TaW3Mo2 (P4/mmm) was studied in r²SCAN, where its mean atomic volume equals 16.1 Å3/atom.
ZnAg2Br4 (P-42m) was studied in GFN1-xTB (tight binding), where its mean atomic volume equals 32.1 Å3/atom.
Within rVV10, W2HfO8 (P-3m1) (remark: doubtful: it relaxed to a cell whose proportions differ from the given one's by over 8%) is found to have a mean atomic volume of 16.1 Å3/atom.
Within rVV10, ordered WS1.4Se0.6 (Cm) is found to have a mean atomic volume of 19.5 Å3/atom.
Within r²SCAN, ordered Ca2Zn0.25Cd0.75Si (Pm-3m) is found to have a mean atomic volume of 24.6 Å3/atom.
ordered Ba2CdAs0.5P1.5 (Cm) was studied in r²SCAN, where its mean atomic volume equals 31.4 Å3/atom.
Within HSE, RaCa2As2 (P-3m1) is found to have a mean atomic volume of 34.3 Å3/atom.
InSbTe3 (P2/m) was studied in DFT-LDA, where its mean atomic volume equals 30.4 Å3/atom.
Within MACE-MPA-0 (machine-learned potential), Cd2HgO3 (R-3m) is found to have a mean atomic volume of 15.8 Å3/atom.
CdAg2O4 (I41/a) was studied in GGA-PBEsol, where its mean atomic volume equals 12.3 Å3/atom.
Within GAM, Sc2S3 (Fddd) is found to have a mean atomic volume of 21.9 Å3/atom.
Within GGA-PBEsol, Cu6Ag6RuCo3 (Pm) is found to have a mean atomic volume of 13.4 Å3/atom.
Within GGA-PBEsol, Ni9Pd3Co2Mn (Cm) is found to have a mean atomic volume of 11.5 Å3/atom.
Within PET-OMat-S (machine-learned potential), Co2AgAl (P-6m2) is found to have a mean atomic volume of 13.4 Å3/atom.
rock-salt PbS was studied in SCAN+rVV10, where its mean atomic volume equals 26.1 Å3/atom. In experiments on PbS (Fm-3m), the volume is 25.91 Å³/atom (150 K, diffraction).
NiCo10Fe (Pmm2) was studied in MEAM (force field), where its mean atomic volume equals 11.1 Å3/atom.
Within r²SCAN, Au2Pt3 (R-3m) is found to have a mean atomic volume of 16.1 Å3/atom.
Lu8O8H5F3 (R3m) was studied in SevenNet-l3i5 (machine-learned potential), where its mean atomic volume equals 12.1 Å3/atom.
Ga2Ca3O6 (I4/mmm) was studied in r2SCAN+D3(BJ)-ATM, where its mean atomic volume equals 12.1 Å3/atom.
ordered MgS0.5Te0.5 (I-42d) was studied in GGA-PBEsol, where its mean atomic volume equals 27.4 Å3/atom.
Within r²SCAN, LaAu2ZnGa (F222) is found to have a mean atomic volume of 21.0 Å3/atom.
Sc4AsSe4 (I4/m) was studied in r²SCAN, where its mean atomic volume equals 22.5 Å3/atom.
Within rev-vdW-DF2, SnAl2Br6 (R3) is found to have a mean atomic volume of 32.8 Å3/atom.
Ba2SrAlO (P4/mmm) was studied in r²SCAN, where its mean atomic volume equals 31.1 Å3/atom.
Hf2ZrSe3S3 (Cm) was studied in r2SCAN+D3(BJ), where its mean atomic volume equals 23.9 Å3/atom.
Within r²SCAN, CuY2Te (Cmcm) is found to have a mean atomic volume of 25.5 Å3/atom.
K2YO6I (Fm-3m) was studied in HSE, where its mean atomic volume equals 13.9 Å3/atom.
Ge6TeSe3S2 (P1) was studied in PET-MAD-S 1.6 (machine-learned potential) (remark: doubtful: it relaxed to a cell whose proportions differ from the given one's by over 8%), where its mean atomic volume equals 24.2 Å3/atom.
Nb3S4 (P-3m1) was studied in vdW-DF3-opt2, where its mean atomic volume equals 16.9 Å3/atom.
Within PBEsol+U, MgZn2NiO4 (Cmmm) is found to have a mean atomic volume of 9.1 Å3/atom.
Within rVV10, ordered InSe0.75S0.25 (Pm) is found to have a mean atomic volume of 29.8 Å3/atom.
Within GGA-PBEsol, CrMo2CN2 (P-6m2) is found to have a mean atomic volume of 9.3 Å3/atom.